DFT results

Within DFT (PBEsol), Cu1 Pd2 Sn4 (space group R-3m) (+5.4% shear strain between [0001] and [1-100]) is found to have a density of states N(E) averaged over approximately E_F ± 0.2 eV of 0.369 states/eV per atom, a total energy per atom referenced to zero strain of 7.230 meV per atom and a σ_shear of 2.124 GPa.
Within AM05, Ge2 Ni1 Pd2 Ru1 (space group P-4m2) is found to have a density of states N(E) averaged over approximately E_F ± 0.2 eV of 0.775 states/eV per atom.
Y6Si3Te2S (space group C2/m) was studied in LDA (VWN), where its computed bandgap energy equals 0.0 eV.
ordered Ga0.75Al0.25P (space group P3m1) was studied in r²SCAN+D3(BJ), where its computed bandgap energy equals 1.8 eV.
Co1 La1 P1 (space group I41md) (+0.8% biaxial strain in the (001) plane) was studied in DFT-LDA, where its density of states N(E) averaged over approximately E_F ± 0.2 eV equals 1.025 states/eV per atom, its total energy per atom referenced to zero strain equals 1.494 meV per atom and its mean in-plane normal stress in the tension-positive convention equals 1.532 GPa.
α-bismuth ferrite was studied in HSE06 hybrid DFT (remark: doubtful: two programs disagree under PBEsol), where its min. O–1NN distance equals 1.944 angstrom.
Within r²SCAN+D3(BJ), carbon dioxide (space group R-3m) (remark: without LO-TO splitting) is found to have an ω_max(Γ) of 2345 cm⁻¹. As measured, CO2 (alpha-CO2 (cubic), Pa-3) has a highest zone-centre phonon of 2344 cm⁻¹ (film, 65 K, infrared transmission spectroscopy).
aluminum arsenate (space group Cmmm) was studied in PET-OMat-S+D3(BJ) (machine-learned potential), where its lowest zone-center optical phonon frequency (negative if imaginary) equals 138.0 cm⁻¹, its average κ_L at 300 K equals 46.41 W/m-K and its directionally averaged lattice thermal conductivity at 300 K without isotope scattering equals 46.50 W/m-K.
Br1 Cl1 Nb1 (space group P3m1) was studied in r²SCAN+D3(BJ) (remark: doubtful: the cells may be in different spin or electronic states, so their differences needn't come from the stated change), where its lowest zone-center optical phonon frequency (negative if imaginary) equals 159.8 cm⁻¹.
Ba3 Zn2 (space group P-3m1) was studied in PET-OMAD-S (machine-learned potential), where its lowest zone-center optical phonon frequency (negative if imaginary) equals 51.42 cm⁻¹.
Within r²SCAN+D3(BJ), Ag1 Hg2 In1 Se4 (space group I-42m) (-1% biaxial strain in the (001) plane) is found to have a V/N of 28 Å³/atom.
Within r2SCAN meta-GGA, γ-Sr2GeSe4 is found to have a lattice parameter a of 10.36 angstrom, a lattice constant b of 10.66 angstrom, a lattice parameter c of 7.460 angstrom, a mass density of 4.543 g/cc, a mean NN distance of 2.556 angstrom and a min. Se–1NN distance of 2.364 angstrom. In experiments on it, a = 10.284, b = 10.543, c = 7.411 Å (X-ray diffraction, on the paper's own axes) and the density is 4.66 g/cm³ (orthorhombic, calculated from lattice parameters).
Within r²SCAN+SOC, MgYCu4 (space group F-43m) is found to have a density of states N(E) averaged over approximately E_F ± 0.2 eV of 0.418 states/eV per atom.
Within r2SCAN meta-GGA, Ge1 S5 Sr4 (space group I4/mmm) is found to have an average electron effective mass of 0.24 mₑ.
Within rVV10, ordered Ta0.5Nb0.5SSe (space group P3m1) is found to have a V/N of 22 Å³/atom.
Ag1 Cu1 (space group Pmmn) was studied in r²SCAN+SOC, where its computed bandgap energy equals 0.0 eV.
Within SevenNet-0 (machine-learned potential), O4 Pt1 Ru1 (space group Cmmm) (at 4 GPa) (remark: without LO-TO splitting) is found to have an ω_max(Γ) of 674 cm⁻¹.
magnesium boron nitride (space group P4/mmm) (+2.4% uniaxial strain along [110]) was studied in DFT (PBEsol), where its total energy per atom referenced to zero strain equals 2.515 meV per atom and its axial stress under uniaxial loading (tensile positive) equals 3.147 GPa.
Cd1 Cl8 Hg1 Pd1 Rb2 (space group Cm) was studied in r2SCAN meta-GGA, where its average high-frequency dielectric constant equals 3.225 and its orientationally averaged refractive index in the long-wavelength limit equals 1.796.
Pt2 Ta1 (space group I4/mmm) was studied in GAM, where its computed bandgap energy equals 0.0 eV.
27R-silicon carbide (space group R3m) (+0.8% biaxial strain in the (0001) plane) was studied in DFT (PBEsol), where its total energy per atom referenced to zero strain equals 2.424 meV per atom and its mean in-plane normal stress in the tension-positive convention equals 4.626 GPa.
Bi1 Cs1 F6 Zn1 (space group P312) (-1.5% biaxial strain in the (10-10) plane, other dimensions held) was studied in DFT (PBEsol) (remark: without LO-TO splitting), where its ω_max(Γ) equals 433 cm⁻¹.
Within r²SCAN+D3(BJ), MgSb2F8 (space group C2/m) is found to have an E_f of -2.8 eV atom⁻¹.
Within DFT-LDA, Cd4SSe2Te (space group Amm2) is found to have an E_f of -0.5 eV atom⁻¹.